Simulation summary

Formula & Space group & Case & lab value & Theory & Remark & Result \\
\hline
Rh3Ni & Fmmm, orthorhombic & - & - & HSEsol & - & volume 12.8 Å³ per atom \\
Ga3AlSb4 & C2221 & Pb substituting for Al, 1 in 4 & - & mBEEF & - & calculated gap between filled and empty levels 0.000 eV \\
LiSn3BiTe5 & - & (11-20) surface slab, around 9 Å in thickness, indices relative to the ordered structure's axes, outermost Sn exchanged for Pb & - & GGA-PBEsol & - & electron affinity 3.89 eV \\
SnGe4Se4Te & Cm, monoclinic & neutral v_{Ge} center (site 4 of 4), 30-atom cell, chemical potentials of the pure elements & - & HSE & doubtful: it includes the strain energy of another functional's geometry & formation energy -0.17 eV \\
SnSi3C (010) surface & Imm2, orthorhombic & 3.8 Å thick film & - & HSE & - & density of states within about 0.2 eV of the Fermi level 0.151 states/eV per atom \\
V2MoIr & Fm-3m, cubic & - & - & WC & - & density of states within about 0.4 eV of the Fermi level 1.170 states/eV per atom \\
HfPtSi & Pnma & Bi substituting for Si, 1 in 8 & - & rev-vdW-DF2 & doubtful: it includes the strain energy of another functional's geometry & substitution energy 3.73 eV \\
Hf2ZrSnS8 & C2/m, monoclinic & 2D form, 2 monolayers & - & BEEF-vdW & - & electron effective mass 0.39 electron masses \\
Co14Al23Ge & P1, triclinic & - & - & r²SCAN & - & density of states within about 0.4 eV of the Fermi level 0.503 states/eV per atom \\
Ca2Pt3InAl4 & P-4m2, tetragonal & - & - & r²SCAN+SOC & - & density of states within about 0.4 eV of the Fermi level 0.435 states/eV per atom \\
Cs4RuO4 & C2/m, monoclinic & - & - & r²SCAN & doubtful & hole mass (harmonic mean over directions) 3.962 m_e \\
WPtNi2 (100) surface & I-4m2, tetragonal & 5.5 Å thick film & - & r²SCAN & - & mean distance to the nearest neighbour 2.520 Å; distance between the film's outermost nuclei 3.616 Å; shortest distance between two atoms 2.497 Å \\
NaMgCuF6 & P312, trigonal & neutral v_{F} center, supercell size: 27 atoms & - & HSE & doubtful & calculated widest gap near the Fermi level 2.793 eV \\
Y3Cu4Si2 & C2/m, monoclinic & - & - & GGA-PBEsol & - & volume 17.9 Å³ per atom \\
BeZnCd2SeTe3 & Cm, monoclinic & - & - & GGA-PBEsol & - & longitudinal speed of sound in a polycrystal 3.639 km/s; transverse speed of sound in a polycrystal 1.860 km/s; elastic Debye temperature 204.8 K \\
NiWO4 (nickel tungstate) & P2_1/c, monoclinic & (001) face, 10.0 Å thick film & NiWO4 (P2/c): optical gap = 3.0 eV (from a Tauc plot that assumes an indirect gap, at room temperature, by optical absorption, on a platelet of compacted powder) & HSE & - & calculated band gap 3.29 eV \\
MgCu2SiSTe3 & Cm, monoclinic & Sb_{Te} center (site 1 of 2), 1/12 substitution & - & PET-OMat-S (machine-learned potential) & - & substitution energy 0.96 eV \\
AgInBi & F-43m & (110) surface, 12.0 Å film & - & DFT-LDA & doubtful & density of states within about 0.2 eV of the Fermi level 0.583 states/eV per atom \\
HfTa5C6 & C2/m, monoclinic & neutral C_{i} center, 36-atom cell, chemical potentials of the pure elements & - & r²SCAN+SOC & doubtful: it includes the strain energy of another functional's geometry & formation energy 5.25 eV \\
Zr3Pd2Al & P4/mmm, tetragonal & Y_{Zr} center (next to 4 Al, 4 Pd and 4 Zr), 1/12 substitution & - & vdW-DF3-opt2 & doubtful: it includes the strain energy of another functional's geometry & substitution energy 0.24 eV \\
YTaN2 & P6_3/mmc, hexagonal & Lu_{Y} center, 1/8 substitution & - & GGA-PBEsol & - & lattice constant a 3.148 Å; lattice constant c 10.97 Å; mean distance from the doped site to its 6 nearest neighbours 2.304 Å; change in volume per atom -0.482 % \\
LaAg2Zn & R-3m, rhombohedral & neutral v_{Zn} center, supercell size: 32 atoms & - & r²SCAN & - & density of states within about 0.4 eV of the Fermi level 0.643 states/eV per atom \\
Mg3La3AuIn2 & P-62m, hexagonal & - & - & r²SCAN & - & volume 27.7 Å³ per atom \\
Co2TlSe2 (101) surface & I4/mmm, tetragonal & 3.6 Å thick film & - & GGA-PBEsol & doubtful & magnetic moment 0.23 μB per atom \\
Au5Ag6Zn & Immm, orthorhombic & - & - & GGA-PBEsol & - & volume 16.6 Å³ per atom \\
Y3MnAl3Ge2 & P-62m & neutral Al vacancy, 27-atom cell & - & PBEsol+DMFT & not the ground state & largest lasting moment of a d shell in the paramagnet 2.854 μB; largest instantaneous moment of a d shell 3.151 μB \\
Mg3ZnAl3 (10-10) surface & P6_3/m, hexagonal & 13.7 Å thick film & - & GGA-PBEsol & - & surface energy 0.99 J/m² \\
NaSO4 & P-1, triclinic & - & - & HISS & - & calculated band gap 8.09 eV \\
W2TiMoS8 & Pmm2 & neutral S vacancy (next to 1 Mo and 2 W), 24-atom cell & - & HSE06+D3(BJ) & - & density of states within about 0.4 eV of the Fermi level 0.192 states/eV per atom \\
PbF3 & Fm-3m & (001) surface, 13.5 Å film & - & DFT-LDA & - & calculated smallest direct gap 2.622 eV \\
Sr2Ca2SiGe3N4 & Pm, monoclinic & - & - & HSEsol & doubtful: it includes the strain energy of another functional's geometry & energy of mixing from SrCaGe2N2 and SrCaSi2N2 in the P21/m structure 6.036 meV/atom \\
Fe7Co & Pmmm & - & - & GGA-PBEsol & - & lattice constant a 2.790 Å; lattice constant b 3.949 Å; lattice constant c 7.924 Å \\